First-principles data

Y3Pt2Au (Cmmm) was studied in DFT-r2SCAN, where its cell volume per atom equals 22 Å³ per atom.
Co3Mn3Sb2O16 (P1) was studied in r²SCAN+U, where its cell volume per atom equals 11 Å³ per atom.
Within r²SCAN+rVV10, FrLiAt2 (P4/nmm) is found to have a cell volume per atom of 45 Å³ per atom.
Pt<sub>5</sub>Au<sub>3</sub> (Pmmm, orthorhombic) was studied in DFT-r2SCAN, where its cell volume per atom equals 16 Å³ per atom.
Rb<sub>4</sub>Cu<sub>3</sub>HgF<sub>12</sub> (Im-3m, cubic) was studied in DFT-r2SCAN, where its cell volume per atom equals 15 Å³ per atom.
Within r²SCAN+rVV10, AgHg<sub>5</sub>O<sub>6</sub> (P-1, triclinic) is found to have a cell volume per atom of 15 Å³ per atom.
BaCa<sub>6</sub>Mg (R-3m, rhombohedral) was studied in DFT-r2SCAN, where its cell volume per atom equals 42 Å³ per atom.
CaRhPd<sub>2</sub>B (P4/mmm, tetragonal) was studied in DFT-r2SCAN, where its cell volume per atom equals 15 Å³ per atom.
La<sub>3</sub>BiSe<sub>6</sub> (Cmc2<sub>1</sub>, orthorhombic) was studied in r²SCAN+rVV10, where its cell volume per atom equals 31 Å³ per atom.
C<sub>16</sub>H<sub>10</sub>CuF<sub>6</sub>N<sub>2</sub>O<sub>2</sub> (P-1, triclinic) was studied in r²SCAN+rVV10, where its cell volume per atom equals 10 Å³ per atom.
PbFe<sub>2</sub>PaO<sub>8</sub> (I-4m2, tetragonal) was studied in r²SCAN+U, where its cell volume per atom equals 13 Å³ per atom.
Within DFT-r2SCAN, Mg3Ir5Si2 (P4/mbm) is found to have a cell volume per atom of 15 Å³ per atom.
Within r²SCAN+rVV10, C11H4Cl2F3N5O3S4 (P-1) is found to have a cell volume per atom of 13 Å³ per atom.
BaLaPdS<sub>3</sub> (Cmcm, orthorhombic) was studied in r²SCAN+rVV10, where its cell volume per atom equals 25 Å³ per atom.
FrSm(SeO4)2 (P-3) was studied in DFT-r2SCAN, where its cell volume per atom equals 20 Å³ per atom.
Within r²SCAN+U, K<sub>2</sub>BaUI<sub>8</sub> (P2/m, monoclinic) is found to have a cell volume per atom of 52 Å³ per atom.
CaAgAs (Pnma) was studied in DFT-r2SCAN, where its cell volume per atom equals 21 Å³ per atom. Experimentally, CaAgAs (P-62m) has a volume of 21.32 Å³/atom (diffraction).
RbCuBr<sub>6</sub> (P-1, triclinic) was studied in r²SCAN+rVV10, where its cell volume per atom equals 30 Å³ per atom.
La3Al2I2 (C2/m) was studied in r²SCAN+rVV10, where its cell volume per atom equals 32 Å³ per atom. As measured, it has a volume of 32.04 Å³/atom (diffraction).
Zr<sub>3</sub>NiAu<sub>2</sub>Zn<sub>3</sub> (P-62m, hexagonal) was studied in DFT-r2SCAN, where its cell volume per atom equals 17 Å³ per atom.
RbKAuP (P21/m) was studied in r²SCAN+rVV10, where its cell volume per atom equals 29 Å³ per atom.
Within r²SCAN+rVV10, NaCl-type americium monotelluride is found to have a cell volume per atom of 33 Å³ per atom.
RbFeCoP2 (I-4m2) was studied in DFT-r2SCAN, where its cell volume per atom equals 19 Å³ per atom.
Within DFT-r2SCAN, Rh<sub>7</sub>Sn (Fm-3m, cubic) is found to have a cell volume per atom of 14 Å³ per atom.